DFT results

ZrPd3 (space group Pm-3m) by SCAN => atomic volume 15.8 Å³ per atom [experimental value: ZrPd3 (P63/mmc): volume 15.74 Å³/atom (diffraction)]
ZrCoNiSi2 (space group I-4m2), -2% uniaxial strain along [001] by AM05 => density of electronic states g(E) within roughly 0.2 eV on either side of the Fermi level 0.726 states/eV per atom, spin polarization near the Fermi level 5.40 %, maximum local spin moment 0.340 μB, ΔE vs. the undeformed cell 2.877 meV/atom, σ_uniaxial (tensile > 0) -3.627 GPa
Rh2CuIn3 (space group Cmmm) by r²SCAN => density of electronic states g(E) within roughly 0.2 eV on either side of the Fermi level 0.418 states/eV per atom
Ag₃FrS₂ (space group P3̄m1) by r²SCAN => lowest optical phonon frequency at Γ (imaginary shown as negative) 41.04 1/cm, direction-averaged optical dielectric constant 4.304, n_avg (long-wavelength limit, mean over directions) 2.075, Δn (ne − no) -0.313